Simulation summary

| Formula | Symmetry | Functional | Remark | Result | expt. |
|---|---|---|---|---|---|
| Sr2AgIrO6 | P-1 | r2SCAN meta-GGA | has imaginary modes; may be too low, without LO-TO splitting | ω_max 690 cm⁻¹ | - |
| MnKCs2F6 | I4/mmm | r2SCAN+U | - | ω_max 592 cm⁻¹; zone-center wavenumber νLO of the highest longitudinal mode 592 cm⁻¹; average phonon frequency 200 cm⁻¹; Debye temperature θD from the average phonon frequency 385 K; largest phonon DOS gap 122 cm⁻¹; zero-point energy 37.3 meV atom⁻¹ | - |
| SnMgBa | Pnma | r2SCAN meta-GGA | may be too low, without LO-TO splitting | ω_max 221 cm⁻¹ | - |
| bis(thiourea) cadmium thiocyanate | P-1 | r2SCAN+rVV10 | - | ω_max 3556 cm⁻¹; zone-center wavenumber νLO of the highest longitudinal mode 3556 cm⁻¹; average phonon frequency 939 cm⁻¹; Debye temperature θD from the average phonon frequency 1801 K; largest phonon DOS gap 1222 cm⁻¹; zero-point energy 174.6 meV atom⁻¹ | - |
| η-Co6W6C | - | r2SCAN meta-GGA | - | ω_max 636 cm⁻¹; average phonon frequency 215 cm⁻¹; Debye temperature θD from the average phonon frequency 412 K; largest phonon DOS gap 267 cm⁻¹; zero-point energy 40.0 meV atom⁻¹; specific heat cv at 298 K 0.198 J/(g K) | Debye temperature 402 K (calorimetric, T^3 term of low-temperature specific heat) |
| CoCaP4O12 | C2/c | r2SCAN+U | - | ω_max 1358 cm⁻¹; zone-center wavenumber νLO of the highest longitudinal mode 1344 cm⁻¹; average phonon frequency 518 cm⁻¹; Debye temperature θD from the average phonon frequency 993 K; largest phonon DOS gap 102 cm⁻¹; zero-point energy 96.3 meV atom⁻¹ | - |
| Cr3TlS5 | C2/m | r2SCAN meta-GGA | - | ω_max 386 cm⁻¹; zone-center wavenumber νLO of the highest longitudinal mode 380 cm⁻¹; average phonon frequency 226 cm⁻¹; Debye temperature θD from the average phonon frequency 433 K; largest phonon DOS gap 0 cm⁻¹; zero-point energy 42.0 meV atom⁻¹ | - |
| Mn2ZnMgO6 | R3 | r2SCAN+U | - | ω_max 722 cm⁻¹; zone-center wavenumber νLO of the highest longitudinal mode 691 cm⁻¹; average phonon frequency 407 cm⁻¹; Debye temperature θD from the average phonon frequency 781 K; largest phonon DOS gap 43 cm⁻¹; zero-point energy 75.7 meV atom⁻¹ | - |
| ZnErCsTe3 | Cmcm | r2SCAN+rVV10 | - | ω_max 199 cm⁻¹; zone-center wavenumber νLO of the highest longitudinal mode 199 cm⁻¹; average phonon frequency 96 cm⁻¹; Debye temperature θD from the average phonon frequency 185 K; largest phonon DOS gap 0 cm⁻¹; zero-point energy 17.9 meV atom⁻¹ | - |
| ZnSnTeO6 | P321 | r2SCAN meta-GGA | - | ω_max 795 cm⁻¹; average phonon frequency 387 cm⁻¹; Debye temperature θD from the average phonon frequency 742 K; largest phonon DOS gap 16 cm⁻¹; zero-point energy 71.9 meV atom⁻¹; specific heat cv at 298 K 0.404 J/(g K) | - |
| Cr4AlCoS8 | F-43m | r2SCAN meta-GGA | - | ω_max 445 cm⁻¹; zone-center wavenumber νLO of the highest longitudinal mode 444 cm⁻¹; average phonon frequency 260 cm⁻¹; Debye temperature θD from the average phonon frequency 498 K; largest phonon DOS gap 16 cm⁻¹; zero-point energy 48.3 meV atom⁻¹ | - |
| AuSb2Xe2F12 | P-1 | r2SCAN+rVV10 | - | ω_max 691 cm⁻¹; zone-center wavenumber νLO of the highest longitudinal mode 691 cm⁻¹; average phonon frequency 262 cm⁻¹; Debye temperature θD from the average phonon frequency 502 K; largest phonon DOS gap 112 cm⁻¹; zero-point energy 48.7 meV atom⁻¹ | - |
| PdCrO4 | Cmmm | r2SCAN meta-GGA | may be too low, without LO-TO splitting | ω_max 772 cm⁻¹ | - |
| Nb2Ba4O9 | P63/m | r2SCAN meta-GGA | - | ω_max 793 cm⁻¹; average phonon frequency 282 cm⁻¹; Debye temperature θD from the average phonon frequency 542 K; largest phonon DOS gap 28 cm⁻¹; zero-point energy 52.5 meV atom⁻¹; specific heat cv at 298 K 0.352 J/(g K) | - |
| α-strontium metasilicate | - | r2SCAN meta-GGA | - | ω_max 1148 cm⁻¹; average phonon frequency 434 cm⁻¹; Debye temperature θD from the average phonon frequency 832 K; largest phonon DOS gap 174 cm⁻¹; zero-point energy 80.6 meV atom⁻¹; specific heat cv at 298 K 0.532 J/(g K) | - |
| HfCa2S4 | Cmmm | r2SCAN meta-GGA | - | ω_max 347 cm⁻¹; zone-center wavenumber νLO of the highest longitudinal mode 347 cm⁻¹; average phonon frequency 206 cm⁻¹; Debye temperature θD from the average phonon frequency 395 K; largest phonon DOS gap 0 cm⁻¹; zero-point energy 38.2 meV atom⁻¹ | - |
| CaAu | Cmcm | r2SCAN meta-GGA | - | ω_max 195 cm⁻¹; average phonon frequency 110 cm⁻¹; Debye temperature θD from the average phonon frequency 211 K; largest phonon DOS gap 30 cm⁻¹; zero-point energy 20.5 meV atom⁻¹; specific heat cv at 298 K 0.205 J/(g K) | - |
| RhMgCuO4 | Imma | r2SCAN meta-GGA | may be too low, without LO-TO splitting | ω_max 649 cm⁻¹ | - |
| PdFe2MgO6 | R3 | r2SCAN+U | - | ω_max 671 cm⁻¹; zone-center wavenumber νLO of the highest longitudinal mode 640 cm⁻¹; average phonon frequency 380 cm⁻¹; Debye temperature θD from the average phonon frequency 729 K; largest phonon DOS gap 32 cm⁻¹; zero-point energy 70.6 meV atom⁻¹ | - |
| Ge2SbO6 | C2/c | r2SCAN meta-GGA | has imaginary modes; may be too low, without LO-TO splitting | ω_max 941 cm⁻¹ | - |
| GaCo2Ta2Sb | I-42d | r2SCAN meta-GGA | - | ω_max 331 cm⁻¹; zone-center wavenumber νLO of the highest longitudinal mode 331 cm⁻¹; average phonon frequency 194 cm⁻¹; Debye temperature θD from the average phonon frequency 372 K; largest phonon DOS gap 0 cm⁻¹; zero-point energy 36.0 meV atom⁻¹ | - |
| LaBN2 | P-1 | r2SCAN meta-GGA | - | ω_max 1276 cm⁻¹; zone-center wavenumber νLO of the highest longitudinal mode 1276 cm⁻¹; average phonon frequency 512 cm⁻¹; Debye temperature θD from the average phonon frequency 983 K; largest phonon DOS gap 105 cm⁻¹; zero-point energy 95.3 meV atom⁻¹ | - |
| MoRu3 | P-6m2 | r2SCAN meta-GGA | - | ω_max 271 cm⁻¹; average phonon frequency 176 cm⁻¹; Debye temperature θD from the average phonon frequency 337 K; largest phonon DOS gap 0 cm⁻¹; zero-point energy 32.7 meV atom⁻¹; specific heat cv at 298 K 0.235 J/(g K) | - |
| nadorite (PbSbO2Cl) | - | r2SCAN meta-GGA | - | ω_max 603 cm⁻¹; zone-center wavenumber νLO of the highest longitudinal mode 603 cm⁻¹; average phonon frequency 222 cm⁻¹; Debye temperature θD from the average phonon frequency 427 K; largest phonon DOS gap 7 cm⁻¹; zero-point energy 41.4 meV atom⁻¹ | - |